First-principles data

* Li3Mg5 (space group Im-3m, cubic): PBEsol density of states N(E) averaged over approximately EF ± 0.4 eV 0.352 states/eV per atom, highest Gamma-point phonon wavenumber of the calculated cell 314.8 1/cm, mixing energy relative to Li and Mg in the Im-3m structure -63.33 meV atom⁻¹
* RuCo5Al6 (space group P4/mmm), Ir substituting for Co (site 1 of 3), 1 in 10: PET-OMat-S (machine-learned potential) ΔE_sub -0.70 eV
* RhIrO4 (space group Cmmm, orthorhombic): RPBE density of states N(E) averaged over approximately EF ± 0.4 eV 0.518 states/eV per atom
* ordered ZnTe0.25S0.75 (space group P-43m, cubic): PBE computed electronic band gap 1.38 eV
* RuPdGeSi (space group P21), (100) surface, 14.4 Å film: PBEsol E_vac − EF 4.43 eV
* alpha-germanium monoselenide, 2D sheet, 1 layer: WC ionization energy 4.62 eV [measured: GeSe (orthorhombic layered, Pnma): ionisation energy = 5.48 eV (XPS)]
* CoF3 (space group R-3c), (10-10) surface, 7.4 Å film: r²SCAN (remark: not the ground state) net spin moment 1.00 μB per atom
* ScSbSeTe2 (space group R3m, rhombohedral): PBE computed Eg (direct) 0.779 eV
* Pb4HfNbTi2O12 (space group Amm2): r²SCAN heat of formation -2.50 eV/atom
* Mg3Cu2Ag3 (space group C222, orthorhombic): PBEsol cell volume per atom 15.9 A^3/atom
* Hf2GeSiO8 (space group I-4m2, tetragonal), Ta on the Ge site (Ta_Ge), 1 in 4: PBEsol computed largest gap near EF 4.045 eV, computed energy separation between the highest filled and lowest empty states 0.121 eV
* hexagonal Na3Bi (space group P63/mmc), (0001) surface, 9.6 Å film: HSE06 computed electronic band gap 0.54 eV [measured: Na3Bi (6-layer polytype, P63/mmc): band gap = 0.07 eV (film, 3 layers, 4.5 K, scanning tunnelling spectroscopy)]
* α-antimony(III) telluride, 2D sheet, 2 layers: r2SCAN+D3(BJ) cleavage energy 0.34 J/m^2
* In2CTe (space group R3m, rhombohedral), As on the C site (As_C), 1 in 7: PBE lattice parameter along the a axis 4.093 Å, mean dopant–neighbour distance over the 4 closest atoms 2.747 Å, relative change in volume per atom 4.435 %
* TiVSi4 (space group P21/m, monoclinic), (010) surface, 7.1 Å film: PBE density of states N(E) averaged over approximately EF ± 0.2 eV 0.548 states/eV per atom
* PdTiMoSe6 (space group Cm, monoclinic), 2D sheet, 1 layer: PBE+D3(BJ) (remark: doubtful) density of states N(E) averaged over approximately EF ± 0.2 eV 0.177 states/eV per atom